Computed values

When Ti2Ru4RhAl3 in P4mm (-1.5% biaxial strain in the (110) plane) is calculated with DFT (PBEsol), the atomic volume is 13.3 Å3/atom.

In experiments on unstrained CaZrO3 (Pm-3m), the volume is 12.99 Å³/atom (diffraction). We ran DFT (PBE) on CaZrO3 in P3m1 (+1% biaxial strain in the (0001) plane) and found that its atomic volume is 13.0 Å3/atom.

We ran DFT (PBEsol) on monoclinic GeSi₂O₆ in C2 ((100) biaxial strain, ε = +0.8%) and found that its atomic volume is 13.2 Å3/atom.

Experimentally, Ni2In (P63/mmc) has a volume of 12.97 Å³/atom (diffraction). When hexagonal Ni2In in P63/mmc is calculated with SevenNet-l3i5 (machine-learned potential), the atomic volume is 14.0 Å3/atom.

When orthorhombic NiAuPtFe in Pmmm (at a pressure of 2 GPa) is calculated with DFT (PBE), the atomic volume is 14.1 Å3/atom.

When monoclinic GaIn₅N₆ in Cm (+1.6% [001] uniaxial strain) is calculated with MACE-MPA-0 (machine-learned potential), the atomic volume is 15.4 Å3/atom.

When tetragonal FePb₂Tl₂O₆ in I4/mmm is calculated with DFT (PBE), the atomic volume is 15.3 Å3/atom.

When orthorhombic GaScB₂N₄ in Amm2 (+0.5% [010] uniaxial strain) is calculated with PET-MAD-S 1.6 (machine-learned potential), the atomic volume is 9.1 Å3/atom.

When orthorhombic Al₈Pt₃Ti in C222 is calculated with MACE-MPA-0 (machine-learned potential), the atomic volume is 16.7 Å3/atom.

When orthorhombic SnPbCsI₅ in Fmmm is calculated with DFT (PBE), the atomic volume is 44.5 Å3/atom.

When tetragonal Ge₂ZrSnO₆ in P4/mmm (at a pressure of 8 GPa) is calculated with DFT-LDA, the atomic volume is 12.5 Å3/atom.

We ran PET-OMAD-S (machine-learned potential) on orthorhombic ordered GaP₀.₄As₀.₆ in Imm2 (+2% [010] uniaxial strain) and found that its atomic volume is 21.8 Å3/atom.